Calculated properties

- ZrTiS2 (space group P4mm): DFT-LDA (remark: doubtful: it includes the strain energy of another functional's geometry) formation enthalpy -1.65 eV per atom
- CuAlPBr (space group R3m): rev-vdW-DF2 formation enthalpy -0.19 eV per atom
- Cd5S3Se2 (space group Cm): r2SCAN meta-GGA formation enthalpy -0.80 eV per atom
- Cu4Br3Cl (space group P-43m): r2SCAN meta-GGA formation enthalpy -0.45 eV per atom
- ferroelectric lithium metaniobate: DFT (PBE) (remark: doubtful: it includes the strain energy of another functional's geometry) formation enthalpy -2.55 eV per atom; vs experiment: formation enthalpy = -1365.2 kJ/mol (hexagonal, 298 K)
- Mo3WTe8, sheet: rSCAN (remark: doubtful: it includes the strain energy of another functional's geometry) formation enthalpy -0.25 eV per atom
- YGaAlN3 (space group Cc): RPBE (remark: doubtful: it includes the strain energy of another functional's geometry) formation enthalpy -0.95 eV per atom
- CdMgZn3O5 (space group Cm): PBE+D4 (remark: doubtful: it includes the strain energy of another functional's geometry) formation enthalpy -1.66 eV per atom
- Be2Ge2AsP3 (space group Pm): PET-OMat-S (machine-learned potential) formation enthalpy -0.20 eV per atom
- Sn3SeTe2 (space group P-3m1): LAK (remark: doubtful: it includes the strain energy of another functional's geometry) formation enthalpy -0.14 eV per atom
- pyrite-type PtBi2 (space group Pa-3): DFT-LDA (remark: doubtful: it includes the strain energy of another functional's geometry) formation enthalpy -0.25 eV per atom
- Cu2Ag4GaSn (space group Amm2): optB86b-vdW (remark: doubtful: it includes the strain energy of another functional's geometry) formation enthalpy 0.03 eV per atom
- NbWSe4 (space group Cm): rev-vdW-DF2 formation enthalpy -0.71 eV per atom
- SnGeSe4 (space group C2/m): PBE+D3(BJ) formation enthalpy -0.25 eV per atom
- scandium zirconate (space group R-3): DFT (PBE) formation enthalpy -3.42 eV per atom
- Ag2As2S3Te3 (space group Cm): DFT-LDA formation enthalpy 0.02 eV per atom
- TaNbP2 (space group Imm2): PET-OMat-S (machine-learned potential) formation enthalpy -0.96 eV per atom
- In5GaP3Sb3 (space group Pm): DFT (PBEsol) formation enthalpy -0.09 eV per atom
- LuNbSe6 (space group Pm): PBE+D3(BJ) formation enthalpy -0.86 eV per atom
- Pb4SnTe5 (space group C2/m): MACE-MPA-0 (machine-learned potential) formation enthalpy -0.41 eV per atom
- hafnium titanate (space group C2/m): DFT (PBE) formation enthalpy -3.22 eV per atom; vs experiment: HfTiO4 (orthorhombic alpha-PbO2 type, disordered, Pbcn): formation enthalpy = -2034 kJ/mol (powder, 298 K, oxide-melt solution calorimetry with tabulated oxide enthalpies)
- tetrachlorotitanium (space group P2/c): PBE+D2 (remark: doubtful: it includes the strain energy of another functional's geometry) formation enthalpy -1.67 eV per atom
- RhNiAl2 (space group P4/mmm): optB88-vdW (remark: doubtful: it includes the strain energy of another functional's geometry) formation enthalpy -0.83 eV per atom
- PtSn4-type IrSn4: rev-vdW-DF2 (remark: doubtful: it includes the strain energy of another functional's geometry) formation enthalpy -0.05 eV per atom